Simulation summary

- Cs2GeCl5I in I4mm: HISS calculated smallest direct gap 2.584 eV
- Al1 Ru1 W1 in I4mm: DFT (LDA) density of states within about 0.2 eV of the Fermi level 0.459 states/eV per atom, mean Fermi velocity 4.769 10⁵ m/s
- C6 Hf1 Sn2 Ti3 in P3m1: PET-MAD-S 1.6+D3(BJ) (machine-learned potential) volume 14.3 Å³/atom
- Zr2AgAl in P4/mmm: DFT-PBEsol resistivity times mean free path, ρλ (mean over directions) 10.89 10⁻¹⁶ Ω m², resistivity times mean free path, ρλ (in the basal plane) 8.762 10⁻¹⁶ Ω m², resistivity times mean free path, ρλ (along c) 21.17 10⁻¹⁶ Ω m², Poisson's ratio (Hill average) 0.307, longitudinal speed of sound in a polycrystal 5.084 km/s, transverse speed of sound in a polycrystal 2.683 km/s
- Bi1 Ni1 Se1 in Pmn2_1: PBEsol+DMFT largest lasting moment of a d shell in the paramagnet 0.142 μB, largest instantaneous moment of a d shell 1.011 μB, mass enhancement of the quasiparticles 1.339
- Al1 N4 Sc2 Y1 in Pm: DFT-PBEsol energy of formation -1.66 eV/atom
- C1 N1 Ti1 V1 in I4_1md: mBEEF density of states within about 0.2 eV of the Fermi level 0.481 states/eV per atom
- Li2 S2 Sc1 Se2 Tl1 in P1: DFT-PBEsol lowest optical phonon at the zone centre (negative if imaginary) 56.54 cm⁻¹
- alpha-tin in Fd-3m: DFT-r2SCAN density of states within about 0.2 eV of the Fermi level 0.031 states/eV per atom
- Pb1 S1 Se1 Sn1 in R3m, pressurized to 1.5 GPa: r2SCAN+SOC volume 26.1 Å³/atom
- C1 Ge3 Si2 Sn2 in Pmm2: DFT-r2SCAN transverse speed of sound in a polycrystal 3.088 km/s, elastic Debye temperature 367.8 K
- Cs2H2FCl3 in Fmm2: PET-MAD-S 1.6+D3(BJ) (machine-learned potential) energy of formation -1.75 eV/atom
- Al4 Cu1 Ir2 Ni1 in C222: DFT-r2SCAN calculated band gap 0.00 eV
- Ge2 Ni2 Sc1 in I4/mmm: DFT-r2SCAN lowest optical phonon at the zone centre (negative if imaginary) 96.64 cm⁻¹, resistivity from phonons at 300 K (in the basal plane) 35.59 μΩ cm, resistivity from phonons at 300 K (along c) 18.52 μΩ cm, electron-phonon coupling constant λ 0.555, electrons' mean free path at 300 K 4.241 nm
- wurtzite GaAs in P63mc, +1.5% biaxial strain in the (11-20) plane: GFN1-xTB (tight binding) (remark: without LO-TO splitting) top optical phonon 212 cm-1; vs observed: GaAs (P63mc): highest zone-centre phonon 267 cm⁻¹ (nanostructure, Raman scattering at room temperature)
- rock-salt AgBr in Fm-3m: DFT-r2SCAN (remark: without LO-TO splitting) top optical phonon 83 cm-1; vs observed: highest zone-centre phonon 85 cm⁻¹ (25 K, far-infrared reflection)
- Al3 Co2 Nb1 in P4/mmm: OFR2 volume 12.9 Å³/atom
- cadmium metasilicate (CdSiO3) in R-3: r2SCAN-L volume 10.5 Å³/atom; vs observed: CdSiO3 (P21/c): volume 12.62 Å³/atom (293 K, diffraction)
- Cd2 Cu1 Pt3 in P-3m1: DFT-PBEsol volume 15.6 Å³/atom
- cesium niobate (CsNbO3) in R3m: DFT-PBEsol (remark: doubtful) hole mass (harmonic mean over directions) 2.103 m_e
- Ag1 Ba4 Cu3 Mg4 in I4mm: DFT-PBEsol bulk modulus 20 GPa
- Hf1 Pt1 S2 Se2 in P-3m1: BEEF-vdW calculated smallest direct gap 1.201 eV
- CaCuO2 in P4/mmm, -2% uniaxial strain along [100]: DFT-HSE06 (remark: without LO-TO splitting) top optical phonon 663 cm-1; vs observed: CaCuO2 (infinite-layer, P4/mmm): highest zone-centre phonon 573 cm⁻¹ (film, 300 K, infrared reflectivity)
- Te in Pm-3m, at 1.5 GPa: DFT-r2SCAN volume 31.7 Å³/atom; vs observed: Te (P3121) at ambient pressure: volume 33.99 Å³/atom (diffraction)
- LaY3Se6 in Fdd2: DFT-HSE06 mean distance from Y to its 6 nearest neighbours 2.879 Å
- In2 N3 Sc1 in Immm: DFT-PBEsol calculated band gap 0.83 eV
- Si2 Ti2 W1 in P4/mbm: MS-PBEl calculated band gap 0.00 eV
- Hf2Zr2S3Se5 in P3m1: r2SCAN+D3(BJ) hole mass (harmonic mean over directions) 0.289 m_e
- Cs1 Na1 S1 in R-3m: DFT-PBEsol (remark: without LO-TO splitting) top optical phonon 225 cm-1
- In2 S2 Se1 in I4_1md: DFT-r2SCAN static permittivity 7.5
- B19 MoIr in Pmma: vdW-DF2 volume 16.1 Å³/atom; vs observed: volume 14.64 Å³/atom (diffraction)
- Br1 Cl4 I1 Rb2 Se1 in I4mm, biaxially strained by -1.2% in the (110) plane: SCAN+rVV10 volume 30.0 Å³/atom